r²SCAN predicts that Nb2AlN (space group No. 194) ((10-10)-plane biaxial strain: -1.2%) has an electronic density of states near the Fermi level (within about 0.2 eV) of 0.254 states/eV per atom, an E(ε) − E(0) of 4.511 meV atom⁻¹ and a mean in-plane normal stress in the tension-positive convention of -4.462 GPa.
SevenNet-l3i5 (machine-learned potential) gives GeSi8C (space group R3m) (-4.5% uniaxial strain along [11-20]) a cell volume per atom of 18.4 A^3/atom.
OFR2 predicts that CrPdP (space group P-62m) (spins up-up-down) has a magnetic moment per atom of 0.34 Bohr magnetons per atom.
rev-vdW-DF2 gives Hf2MoS6 (space group No. 148) (under an applied pressure of 2 GPa) a magnetic moment per atom of 0.15 Bohr magnetons per atom.
SevenNet-0 (machine-learned potential) gives FeCo2PtN (space group P4/mmm) a VRH shear modulus G of 72.14 GPa, an aggregate Young's modulus Y (VRH) of 192.0 GPa, a stiffness matrix element C11 of 365.8 GPa, a stiffness matrix element C12 of 117.6 GPa, a stiffness matrix element C13 of 127.4 GPa and a stiffness matrix element C33 of 251.3 GPa.
When MnS2 (Pa-3) is measured, the ordered moment is 5 μB (for Mn, 4.2 K). HSE12s predicts that MnS2 (space group No. 164) has a largest local spin magnetic moment μ_spin of 3.723 Bohr magnetons.
SCAN gives hematophanite (Pb4Fe3O8Cl) (under an applied pressure of 3 GPa) a magnetic moment per atom of 0.92 Bohr magnetons per atom.
In experiments on unstrained Sr2CuO2Cl2 (I4/mmm), the optical gap is 2.0 eV (roughly, at the peak of the charge-transfer exciton, at an unstated temperature, from the optical absorption spectrum). PBEsol predicts that Sr2CuO2Cl2 (space group I4/mmm) (on the lattice of Ca2CuO2Cl2) has a calculated bandgap of 0.00 eV.
r²SCAN predicts that Ti3CoIr2Si3 (space group No. 156) has an electronic density of states near the Fermi level (within about 0.2 eV) of 0.649 states/eV per atom.
MACE-MPA-0 (machine-learned potential) predicts that Mn2CoZn (space group No. 216) (remark: not the ground state) has a cell volume per atom of 12.1 A^3/atom.
rev-vdW-DF2 predicts that Hf3SSe3Te2 (space group No. 8) (-2.25% strain applied along the [010] axis) has a cell volume per atom of 25.9 A^3/atom.
DD-r2SCANH gives Cs2GeBr3Cl2I (space group No. 8) a calculated minimum direct energy gap of 2.305 eV.
r²SCAN predicts that ReCoIn (space group I4mm) has a magnetic moment per atom of 0.27 Bohr magnetons per atom.
HSE06 predicts that H4CdO2F2 (space group No. 12) (constrained to the H4NiO2F2 lattice) has a calculated bandgap of 5.83 eV.
HSE06 gives Cd4SnO5 (space group No. 79) (constrained to the Cd4ZnO5 lattice) a calculated bandgap of 1.62 eV.
HSE06 predicts that Zn4Be3Se3Te4 (space group R3m) has a calculated minimum direct energy gap of 1.874 eV.